Relaxed structures from a DFT study of InN (P63mc) with Sn on 6.25% of the In sites (2.0×10²¹ cm⁻³); periodic array of neutral dopants, at the undoped r2SCAN lattice

They can include metastable forms, forms that only their symmetry keeps from distorting, and reference structures, such as a clean host or a free molecule. Many lattices were held, and may come from another functional.

A doped cell (In15SnN16), relaxed in r2SCAN on the undoped crystal's lattice:
{"group": "P3m1", "cell": {"a": 7.095, "c": 11.444}, "sites": [["In", "1a", 0, 0, 0.2495], ["In", "1a", 0, 0, 0.752], ["In", "1b", "1/3", "2/3", 0.0011], ["In", "3d", 0.0004, 0.5002, 0.7529], ["In", "3d", 0.3305, 0.1652, 0.4999], ["In", "3d", 0.3334, 0.1667, 0.0011], ["In", "3d", 0.5009, 0.0018, 0.2506], ["N", "1a", 0, 0, 0.0604], ["N", "1a", 0, 0, 0.5622], ["N", "1b", "1/3", "2/3", 0.3181], ["N", "1b", "1/3", "2/3", 0.8113], ["N", "3d", 0.0006, 0.5003, 0.0619], ["N", "3d", 0.0087, 0.5044, 0.5598], ["N", "3d", 0.333, 0.1665, 0.3116], ["N", "3d", 0.3339, 0.1669, 0.8106], ["Sn", "1b", "1/3", "2/3", 0.5013]]}
